DFT results

PBE+D3(BJ) predicts that Mg2ZnCl6 (C2/m) ((100) in-plane biaxial strain of +2%) has a lowest optical-branch frequency at the BZ center (negative for an imaginary mode) of 79.02 cm⁻¹, a mean high-frequency relative permittivity of 3.037 and a direction-averaged n(0) of 1.743. PET-OMAD-S (machine-learned potential) gives Pb3C2Ge (P3m1) (at 6 GPa) a cell volume per atom of 20 Å3/atom. PBEsol predicts that Sn2PbSi5 (Cmm2) ((001) in-plane biaxial strain of +2%) has a cell volume per atom of 26 Å3/atom. PBEsol gives chalcopyrite AGS (I-42d) (at 4 GPa) a lowest optical-branch frequency at the BZ center (negative for an imaginary mode) of 17.85 cm⁻¹. PBEsol predicts that rutile iridium dioxide ((110) in-plane biaxial strain of +1%) has a DOS near EF (about ±0.2 eV) of 0.494 states/eV per atom, a strain energy of 4.578 meV/atom and an average in-plane normal stress (+ tensile, − compressive) of 7.104 GPa. SevenNet-l3i5+D3(BJ) (machine-learned potential) predicts that HgCdSe2 (P63mc) has a B0 of 48 GPa. PBE gives HfTiSi4 (Amm2) (-0.75% uniaxial strain along [100]) a unit cell dimension a of 3.589 Å, a lattice constant b of 3.621 Å, a length of lattice vector c of 14.16 Å, a mass per unit volume of 6.112 g cm⁻³, an avg. NN distance rNN of 2.531 Å and a minimum first-shell distance around Si of 2.401 Å. PBEsol gives Ga5AlAs6 (P-4m2) (at 6 GPa) a mh* (harmonic average over directions) of 0.145 m₀. LDA gives Hf4S3SeTe4 (P3m1) a DOS near EF (about ±0.4 eV) of 0.246 states/eV per atom. PET-MAD-S 1.6 (machine-learned potential) gives CaZnPt2F12 (P-1) an isotropic shear modulus μ (Hill approximation) of 20.41 GPa, a Hill-averaged Young's modulus of 50.23 GPa, a Poisson's ratio (Voigt–Reuss–Hill average) of 0.231, a polycrystalline longitudinal elastic wave velocity vl of 3.210 km s⁻¹, a transverse elastic wave velocity in the polycrystal of 1.899 km s⁻¹ and a θD from the mean sound velocity of 264.5 K. PBEsol predicts that scandium tantalate (P-4m2) has a computed bandgap of 2.5 eV. rSCAN predicts that ZrSiGe2 (P3m1) has a DOS near EF (about ±0.2 eV) of 0.262 states/eV per atom and an avg. Fermi velocity vF of 2.239 10⁵ m/s. PET-OMat-S (machine-learned potential) predicts that La2FeAlO6 (P4/mmm) has a B0 of 128 GPa. r2SCAN gives HfNb3O8 (Immm) (+2.4% biaxial strain in the (010) plane) a DOS near EF (about ±0.4 eV) of 0.430 states/eV per atom, a strain energy of 22.06 meV/atom and an average in-plane normal stress (+ tensile, − compressive) of 12.00 GPa. PBEsol gives Pb2BiTaO6 (Amm2) a lowest optical-branch frequency at the BZ center (negative for an imaginary mode) of 41.13 cm⁻¹. PBEsol gives silver tellurite (C2/m) (uniaxially strained by -1% along [100]) a cell volume per atom of 18 Å3/atom. Measurements on unstrained Ag2TeO3 (P21/c) find a volume of 15.13 Å³/atom (diffraction). rev-vdW-DF2 predicts that orthorhombic germanium monosulfide ((100) in-plane biaxial strain of +2.4%) has a strain energy of 6.674 meV/atom and an average in-plane normal stress (+ tensile, − compressive) of 2.103 GPa. SCAN gives a two-dimensional (2D) nanosheet of SnGeHf2O6 an electron effective mass m* of 1.23 m₀. PBEsol predicts that B27 titanium monosilicide ((010) in-plane biaxial strain of +3%) has a first-shell Ti bond distance (max.) of 2.828 Å and a lattice strain perpendicular to the (010) planes of -2.141 %. PET-OMAD-S (machine-learned potential) gives InGaO3 (R32) (+3% biaxial strain in the (10-10) plane) a cell volume per atom of 12 Å3/atom. As measured, unstrained InGaO3 (P63/mmc) has a volume of 11.42 Å³/atom (diffraction). GFN1-xTB (tight binding) predicts that AlB7N8 (Cmm2) (uniaxially strained by -2% along [001]) (remark: doubtful: it relaxed to a cell whose proportions differ from the given one's by over 8%) has a cell volume per atom of 10 Å3/atom. revTPSS predicts that a two-dimensional (2D) nanosheet of GeSb2Se4 (remark: doubtful: the gap is so narrow that the bands may be crossed or inverted) has a computed direct gap Eg,dir of 0.383 eV. PBE+D3(BJ) gives Pt2S2SeTe (Cm) (uniaxially strained by -1% along [010]) a cell volume per atom of 20 Å3/atom. PBE0 gives GaSc2N3 (I4/mmm) a computed direct gap Eg,dir of 2.349 eV. PBE gives TiWNi2Si4 (P2/m) a unit cell dimension a of 4.573 Å, a lattice constant b of 3.373 Å, a length of lattice vector c of 6.968 Å, a mass per unit volume of 7.127 g cm⁻³, an avg. NN distance rNN of 2.415 Å and a lattice angle β of the conventional cell of 90.23 °. LDA gives BaSrCuO3 (Imm2) ((001) in-plane biaxial strain of -2.25%) a DOS near EF (about ±0.2 eV) of 0.121 states/eV per atom. HSEsol predicts that NaKNb2O6 (R3) has a computed bandgap of 3.5 eV. GFN1-xTB (tight binding) predicts that B2NAs (P-4m2) (remark: without LO-TO splitting) has a maximum zone-center phonon frequency (no LO-TO splitting) of 851 cm⁻¹. PBE+D4 predicts that 4H-silicon carbide has a computed bandgap of 2.4 eV. In experiments on it, the band gap is 3.1 eV (4H, 298 K). PET-MAD-S 1.6+D3(BJ) (machine-learned potential) gives gallium(III) nitride ((0001) in-plane biaxial strain of -0.5%) a strain energy of 0.797 meV/atom and an average in-plane normal stress (+ tensile, − compressive) of -2.259 GPa. WC gives Ta3TiSi8 (C222) (uniaxial [010] strain of +2.4%, laterally clamped) a computed bandgap of 0.0 eV. PBE gives Fe8Co7Ni (P4/mmm) a cell volume per atom of 11 Å3/atom.